At the LDA+U+SOC level, KRbU₂O₆ [Fm3̄m] shows a magnetic moment of 0.12 μB per atom.
At the hybrid DFT (HSE06) level, a (112̄0) slab of rhombohedral PrAlO₃ (5.3 Å film) shows a magnetic moment of 0.40 μB per atom.
At the DFT (r2SCAN) level, a (001) slab of Ti₅MoMn₆ [Immm] (6.2 Å film) (remark: doubtful) shows a magnetic moment of 0.76 μB per atom.
According to HSE06+D3(BJ), HfVSnS₆ [Cm] has a magnetic moment of 0.11 μB per atom.
According to hybrid DFT (HSE06), a (001) slab of Pt₂Ni₅ [C2/m] (17.0 Å film) (remark: doubtful: the cells may be in different spin or electronic states, so their differences needn't come from the stated change) has a magnetic moment of 0.79 μB per atom.
According to hybrid DFT (HSE06), Li₃OsO₄ [C2/m] (remark: not the ground state) has a magnetic moment of 0.38 μB per atom.
At the HLE17 level, ZnMoF₆ [C2/m] shows a magnetic moment of 0.25 μB per atom.
At the hybrid DFT (HSE06) level, β-Co₂P₂O₇ shows a magnetic moment of 0.55 μB per atom.
According to DFT (PBEsol), the (11-20) surface of CoPd [P-6m2] (6.6 Å film) has a magnetic moment of 1.10 μB per atom.
According to hybrid DFT (HSE06), a (112̄0) slab of MgInVCl₆ [P312] (9.5 Å film) has a magnetic moment of 0.22 μB per atom.
At the DFT (PBEsol) level, a (010) slab of Ti₅FeN₆ [C2/m] (8.9 Å film) (remark: not the ground state) shows a magnetic moment of 0.27 μB per atom.
According to BLYP, a slab model of the (112̄0) surface of CuO₂Br (about 9 Å thick (on the ordered crystal's own axes)) has a magnetic moment of 0.00 μB per atom.
At the hybrid DFT (HSE06) level, Sc4Co6InGa [P-3m1] (remark: doubtful: it relaxed to a cell whose proportions differ from the given one's by over 8%) shows a magnetic moment of 0.66 μB per atom.
At the hybrid DFT (HSE06) level, UCuAs₂ [P4/nmm] shows a magnetic moment of 0.55 μB per atom. In the lab, it shows a saturation moment per atom of 0.3175 μB (single crystal, magnetisation).
According to DFT (PBEsol), Ce₂S₃ [Pnma] has a magnetic moment of 0.35 μB per atom.
At the DFT-LDA level, MnRhSb [F-43m] shows a magnetic moment of 1.06 μB per atom. As measured, it has a saturation moment per atom of 1.21 μB (C1_b half-Heusler).
According to DFT (r2SCAN), a slab model of the (101̄0) surface of Mn₂Ge (about 14 Å thick, with Fe for the outermost Mn) has a magnetic moment of 2.08 μB per atom.
According to DFT-LDA, CoGaGe [P4/nmm] has a magnetic moment of 0.00 μB per atom.
At the DFT (r2SCAN) level, HfTiAu2 [C2/m] shows a magnetic moment of 0.40 μB per atom.
According to r²SCAN+rVV10, the (10-11) surface of Tl2CrF6 [P-3m1] (10.4 Å film) has a magnetic moment of 0.22 μB per atom.
According to DFT (PBEsol), Fe₄Pt₃Cu₂ [C2/m] has a magnetic moment of 1.35 μB per atom.
At the DFT (PBEsol) level, a (100) film of FeGe2 (about 9 Å thick) shows a magnetic moment of 0.33 μB per atom.
According to DFT (PBEsol), a (101) slab of Mg₄FeRh₅ [P4/mmm] (9.0 Å film) has a magnetic moment of 0.42 μB per atom.
At the rVV10 level, a sheet of V2Sn3S10 [C2/m] (2 layers) shows a magnetic moment of 0.13 μB per atom.